Q: What does DFT (PBE) give for CrB-type manganese monoboride?
A: The density of states at the Fermi level is 0.477 states/eV per atom, the mean Fermi velocity is 3.143 10⁵ m/s, the spin polarisation near the Fermi level is 3.20 % and the largest spin moment on one atom is 1.722 μB.

Q: What does AM05 give for orthorhombic O4 V1 W1 in Cmmm, No. 65?
A: The density of states at the Fermi level is 0.518 states/eV per atom, the spin polarisation near the Fermi level is 49.82 % and the largest spin moment on one atom is 1.303 μB.

Task: estimate the DFT (PBEsol) result for trigonal C1 Mo1 N3 Ta1 V2 in P3m1, No. 156.
Answer: density of states at the Fermi level 0.263 states/eV per atom

Q: What does DFT (PBE) give for tetragonal Nb1 O4 Ti1 in I-4m2, No. 119?
A: The density of states at the Fermi level is 0.561 states/eV per atom, the spin polarisation near the Fermi level is 68.99 % and the largest spin moment on one atom is 0.363 μB.

Task: estimate the DFT (PBE) result for beta-BaZn2As2 in I4/mmm.
Answer: density of states at the Fermi level 0.037 states/eV per atom

Q: What does DFT (PBE) give for bcc tantalum metal?
A: The density of states at the Fermi level is 1.310 states/eV per atom and the mean Fermi velocity is 6.081 10⁵ m/s.

Task: estimate the DFT (PBEsol) result for trigonal Cd1 Cu2 O4 Sn1 in P-3m1, No. 164 (15 GPa).
Answer: density of states at the Fermi level 0.385 states/eV per atom, spin polarisation near the Fermi level -29.44 % and largest spin moment on one atom 0.142 μB

Task: estimate the LAK result for In2SbBi in P4mm (at 1.5 GPa).
Answer: density of states at the Fermi level 0.268 states/eV per atom

Q: What does rVV10 give for trigonal Nb1 S2 Te2 W1 in P3m1, No. 156 (uniaxially strained by -1% along [11-20])?
A: The density of states at the Fermi level is 0.851 states/eV per atom, the energy relative to the unstrained cell is 0.955 meV/atom and the uniaxial stress, positive in tension is -1.311 GPa.

Q: What does DFT (r2SCAN) give for hexagonal Ba2 Cu1 Te3 in P-6, No. 174?
A: The density of states at the Fermi level is 1.361 states/eV per atom.

Task: estimate the MS2 result for monoclinic Co1 Ge1 Ni1 Si1 in P2_1, No. 4 (-0.5% isotropic strain within the (100) plane).
Answer: density of states at the Fermi level 0.460 states/eV per atom

Task: estimate the rVV10 result for hexagonal Mo1 Nb1 Te4 in P-6m2, No. 187.
Answer: density of states at the Fermi level 0.649 states/eV per atom

Task: estimate the DFT (PBEsol) result for cubic Eu1 Fe1 O6 Ti2 in Fm-3m, No. 225 (12 GPa).
Answer: density of states at the Fermi level 0.850 states/eV per atom, spin polarisation near the Fermi level 18.41 % and largest spin moment on one atom 6.373 μB

Q: What does DFT (PBE) give for SrHfBi2Sb4 in P4/mmm?
A: The density of states at the Fermi level is 0.732 states/eV per atom.

Q: What does DFT (r2SCAN) give for orthorhombic Al2 Ga1 Pt1 Ru2 in Cmmm, No. 65?
A: The density of states at the Fermi level is 0.202 states/eV per atom.

Task: estimate the PBEsol+SOC result for hexagonal ordered Sn0.5Ge0.5 in P6_3/mmc, No. 194 (4.5 GPa).
Answer: density of states at the Fermi level 0.482 states/eV per atom

Q: What does DFT (r2SCAN) give for rhombohedral Co1 Ni3 Si4 in R3, No. 146?
A: The density of states at the Fermi level is 0.212 states/eV per atom.

Q: What does DFT (PBE) give for BaSnO2S in P4/mmm (at 5 GPa)?
A: The density of states at the Fermi level is 0.110 states/eV per atom.

Task: estimate the rSCAN result for tetragonal Ba1 Nb2 O6 Sr1 in P4/mmm, No. 123.
Answer: density of states at the Fermi level 0.252 states/eV per atom

Q: What does SCAN give for cubic TbAs (terbium arsenide) in Fm-3m, No. 225?
A: The density of states at the Fermi level is 0.064 states/eV per atom, the spin polarisation near the Fermi level is 81.92 % and the largest spin moment on one atom is 5.882 μB.
When TbAs (Fm-3m) is measured, the ordered moment is 7.7 μB (powder, for Tb, neutron diffraction).

Task: estimate the DFT (PBEsol) result for orthorhombic Ge1 Ni1 Pt1 Si1 in Pmn2_1, No. 31 (+2.25% biaxial strain in (100), no Poisson relaxation).
Answer: density of states at the Fermi level 0.311 states/eV per atom, energy relative to the unstrained cell 15.53 meV/atom and mean in-plane stress, positive in tension 7.448 GPa

Q: What does rev-vdW-DF2 give for orthorhombic CoB (cobalt monoboride) in Cmcm, No. 63 (uniaxially strained by +2.4% along [100])?
A: The density of states at the Fermi level is 0.368 states/eV per atom, the mean Fermi velocity is 3.073 10⁵ m/s, the energy relative to the unstrained cell is 3.617 meV/atom and the uniaxial stress, positive in tension is 6.180 GPa.

Q: What does TPSS give for WTaS2Se2 in P3m1?
A: The density of states at the Fermi level is 0.482 states/eV per atom.

Q: What does DFT (PBEsol) give for MnCo2 in P-3m1?
A: The density of states at the Fermi level is 1.554 states/eV per atom and the mean Fermi velocity is 2.878 10⁵ m/s.